How well do first-principles methods describe YSAG (Y3Sc2Al3O12)?

### Volume
| source | value | notes |
|---|---|---|
| measured | 11.55 Å³/atom | diffraction |
| vdW-DF2 | 12.44 Å³/atom | calculated |
| GGA-PBEsol | 11.6 Å³/atom | calculated |
| RPBE | 12.29 Å³/atom | calculated |
| BEEF-vdW | 12.08 Å³/atom | calculated |
| LDA | 11.27 Å³/atom | calculated |
| GGA-PBE | 11.98 Å³/atom | calculated |
| rVV10 | 12.06 Å³/atom | calculated |
| HSE | 11.67 Å³/atom | calculated |
| optB86b-vdW | 11.76 Å³/atom | calculated |
| PBE0 | 11.69 Å³/atom | calculated |
| r2SCAN0 | 11.56 Å³/atom | calculated |
| revPBE+D3 | 11.74 Å³/atom | calculated |
| r²SCAN | 11.72 Å³/atom | calculated |
| rev-vdW-DF2 | 11.79 Å³/atom | calculated |

### Lattice thermal conductivity at 300 K
| source | value | notes |
|---|---|---|
| measured | 8.5 W/(m K) | thermal conductivity, garnet, 298 K, undoped |
| Boltzmann equation in r2SCAN | 6 W/(m K) | calculated |
| r²SCAN | 6 W/(m K) | calculated |
| Boltzmann equation in PET-MAD, on a structure that the potential relaxed and DFT didn't, by the Boltzmann equation in a learned potential | 6.84 W/(m K) | calculated |

### Band gap
| source | value | notes |
|---|---|---|
| measured | 6.0 eV | garnet, 298 K |
| GGA-PBE | 4.35 eV | calculated |
| PBE0, on the r2SCAN structure | 6.86 eV | calculated |
| PBE0 | 6.89 eV | calculated |
| r²SCAN | 4.96 eV | calculated |
| r2SCANh | 5.88 eV | calculated |
| GGA-PBEsol | 4.39 eV | calculated |
| HSE | 6.11 eV | calculated |
| revPBE | 4.38 eV | calculated |
| HLE17, on the r2SCAN structure | 5.20 eV | calculated |
| LDA | 4.42 eV | calculated |
| CAM-B3LYP, on the r2SCAN structure | 9.41 eV | calculated |
| revPBE+D3 | 4.53 eV | calculated |
| G0W0 from r2SCAN, plus r2SCAN's shift by spin-orbit coupling, on the r2SCAN structure | 7.04 eV | calculated |
| vdW-DF2 | 4.21 eV | calculated |

### Lattice constant a
| source | value | notes |
|---|---|---|
| measured | 12.271 Å | garnet |
| GGA-PBE | 12.42 Å | calculated |
| GGA-PBEsol | 12.29 Å | calculated |
| BEEF-vdW | 12.46 Å | calculated |
| MS2 | 12.32 Å | calculated |
| B3LYP | 12.41 Å | calculated |
| HSE06+D3 | 12.22 Å | calculated |
| PBE0 | 12.32 Å | calculated |
| RPBE | 12.53 Å | calculated |
| optB86b-vdW | 12.35 Å | calculated |
| HSE | 12.32 Å | calculated |
| SCAN | 12.32 Å | calculated |
| LDA | 12.17 Å | calculated |
| vdW-DF2 | 12.58 Å | calculated |
| r²SCAN | 12.33 Å | calculated |